First-principles data

Calculations on Y3TiO6 in Cm with MACE-MPA-0 (machine-learned potential) (remark: without LO-TO splitting) yield an ω_max(Γ) of 549 cm^-1. With revPBE, we obtain for AuScO2 in P63/mmc (+3% equibiaxial strain in (0001)) a mean atomic volume of 15.1 Å³/atom. Calculations on SrCaSn in Pnma with DFT (PBEsol) yield a theoretical Eg of 0.24 eV. With PBE+D2, we obtain for westerveldite (FeAs) a largest atomic spin magnetic moment of 0.986 μ_B. In experiments on it, the ordered moment is 0.5 μB (orthorhombic MnP-type, powder, for Fe, 12 K, neutron diffraction). With WC, we obtain for KCuH3 in I4/mcm (+2.4% uniaxial strain along [110]) (remark: doubtful: it relaxed to a cell whose proportions differ from the given one's by over 8%) an energy relative to the unstrained structure of -2.249 meV per atom and an applied uniaxial stress (σ > 0 for tension) of 0.085 GPa. With r2SCAN meta-GGA, we obtain for Cd3SSe2 in R3 (+3% equibiaxial strain in (0001)) a unit-cell edge length a of 7.640 Å, a unit cell dimension c of 20.36 Å, a mass per unit volume of 5.104 g/cm³, an average distance from each atom to its closest neighbor of 2.619 Å, a minimum first-shell distance around Se of 2.657 Å and a largest Se–ligand distance in the first coordination shell of 2.711 Å. With r2SCAN meta-GGA, we obtain for SiSn in Pmma (+1.5% equibiaxial strain in (001)) (remark: doubtful) a DOS near EF (about ±0.2 eV) of 0.035 states/eV per atom. With PET-OMAD-S (machine-learned potential), we obtain for Ge3C in P3m1 (+2.4% equibiaxial strain in (10-10)) an energy relative to the unstrained structure of 10.93 meV per atom and a mean in-plane stress σ∥ (positive = tensile) of 4.115 GPa.